Computed values

formula  space group  case  theory  remark  result  measured
Ta3LiO8  C2/c  carbon substitutional on oxygen (C_{O}), crystallographic site 8f, atomic coordinates (0.12, 0.32, 0.08)  r²SCAN with HSE06 band edges  -  zero-phonon line for hole capture in charge state +2 2.56 eV; reorganization energy for hole capture by the q = +2 defect 1.22 eV; average phonon energy for hole capture in charge state +2 99 meV; classical nonradiative hole-trapping barrier (defect charge +2 before capture) 0.37 eV; PL band maximum ħω_max for radiative capture of a VBM hole in charge state +2 1.34 eV; emission linewidth at 300 K for hole capture by the +2 charge state 0.83 eV  -
CaF2  Fm-3m  O on F's site next to a vacancy of Ca  r²SCAN  O_F–v_Ca(-3) may not be converged; O_F–v_Ca can rearrange into a lower defect  binding energy E_b (O_{F} (q = -1) + v_{Ca} (q = -2) -> (O_{F}–v_{Ca}) (q = -3), > 0 is attractive) -1.74 eV  -
ScCuSrSe2S  Cmcm  nitrogen substitutional on selenium (N_{Se})  r²SCAN with HSE06 band edges  further charges may be stable  number of unpaired electrons (q = 0) 1; number of unpaired electrons (q = -1) 0.00  -
barium zirconium borate (BaZr(BO3)2)  R-3c  (0001) face, a half layer of Ba termination above BO3  r²SCAN  -  γ_surf 0.68 J/m2  -
h-boron nitride  -  complex of a carbon substitutional on nitrogen and an interstitial hydrogen atom (C_{N}–H_{i})  HSE  C_N–H_i(-2) is lower with its parts further apart  binding energy E_b (n-type limit, E_F = E_c, > 0 is attractive) -0.74 eV  -
hafnium disulfide (HfS2)  R-3m  -  r²SCAN+rVV10  -  layer exfoliation energy 16.1 meV/Å^2; layer exfoliation energy (ΔE_exf) 61 meV atom⁻¹; E_exf (lower-energy stacking) 17.9 meV/Å^2  -
InHg2CuSe4 (001)  Cm  a half layer of Cu termination above Se  r²SCAN+rVV10  -  WF 6.06 eV  -
gallium phosphide (GaP)  -  complex of a magnesium substitutional on gallium and a silicon substitutional on gallium (Mg_{Ga}–Si_{Ga})  HSE  -  binding energy E_b (Mg_{Ga} (q = -1) + Si_{Ga} (q = +1) -> (Mg_{Ga}–Si_{Ga}) (q = 0), > 0 is attractive) 0.38 eV  -
In2ZrNb2S6  R32  -  r²SCAN+rVV10  -  layer exfoliation energy 25.4 meV/Å^2; layer exfoliation energy (ΔE_exf) 70 meV atom⁻¹; monolayer DOS at E_F 0.48 per eV per atom; monolayer work function 4.38 eV; monolayer thickness t (top to bottom atomic plane) 7.10 angstrom  -
potassium disilicate (K2Si2O5)  Cc  fluorine substitutional on oxygen (F_{O}), 4a site (0.4, 0.08, 0.22), most favorable growth conditions for the defect  r²SCAN with HSE06 band edges  -  formation energy with the Fermi level at midgap -0.09 eV  -
AgAsTeO6  P-31c  interstitial hydrogen atom (H_{i})  r²SCAN with HSE06 band edges  further charges may be stable  E(1+/1-) - E_VBM 1.94 eV; E_CBM - E(1+/1-) 0.17 eV  -
calcium stannate (CaSnO3)  Cmcm  (001) face, CaO termination above O, from the bulk band edges  HSE  -  IP 6.23 eV  CaSnO3 (Pnma): ionisation energy = 8.305 eV (film, 12 nm, in situ UPS)
CoMgGe (001)  P4/nmm  Mg termination above Ge  r²SCAN  -  magnetization integrated within the sphere around each topmost Co atom 0.45 Bohr magnetons  -
2H delafossite silver cobalt oxide  -  silver vacancy defect (v_{Ag})  HSE  -  E(0/1-) - E_VBM 0.25 eV; E_CBM - E(0/1-) 2.51 eV  -
MnLa4OS6 (11-20)  P63mc  S termination above LaS and La2MnOS2, from the bulk band edges  r²SCAN  -  IP 6.10 eV  -
PbCs  I41/acd  neutral lead vacancy defect (v_{Pb}), Pb-rich limit  r²SCAN  -  ΔE_f 1.55 eV  -
rhombohedral lanthanum aluminate  R-3c  complex of a calcium substitutional on lanthanum and a calcium substitutional on lanthanum (Ca_{La}–Ca_{La})  r²SCAN  -  E_rel (lowest found at r = 5.36 Å, q = -2, zero at the nearest pair) -0.05 eV; E_rel (lowest found at r = 5.37 Å, q = -2, zero at the nearest pair) -0.05 eV  -
NdMgSn  I4/mmm  (110) surface, ending in half a plane of Mg over NdSn  r²SCAN  -  γ_surf 0.96 J/m2  -
ScInSnF6  P3m1  -  r²SCAN+rVV10  -  layer exfoliation energy 17.2 meV/Å^2; layer exfoliation energy (ΔE_exf) 59 meV atom⁻¹; exfoliation energy E_exf with the layer frozen at its bulk geometry 22.9 meV/Å^2; electrostatic potential step across the monolayer 1.11 eV  -
Ta2CoAl3  R-3m  (01-12) surface, ending in 2 Al over Ta  r²SCAN  -  WF 4.60 eV  -
SnScSe3  Cmc21  -  r²SCAN+rVV10  -  N(E_F) including spin-orbit coupling 0.18 per eV per atom  -
Nb3In0.25Bi0.75  Pm-3n  random solid solution  r²SCAN  -  enthalpy of formation -0.04 eV atom⁻¹  -
C7H4O2SZn  C2/c  -  r²SCAN+rVV10  -  layer exfoliation energy 8.8 meV/Å^2; layer exfoliation energy (ΔE_exf) 8 meV atom⁻¹; ionization potential (IP) of the isolated layer 4.85 eV; E_vac − E_CBM (monolayer) 1.82 eV; monolayer thickness t (top to bottom atomic plane) 13.19 angstrom  -
ScAgCaS3  P21/m  iron substitutional on scandium (Fe_{Sc})  r²SCAN with HSE06 band edges  -  number of unpaired electrons (q = 0) 5; number of unpaired electrons (q = -1) 4; number of unpaired electrons (q = -2) 3  -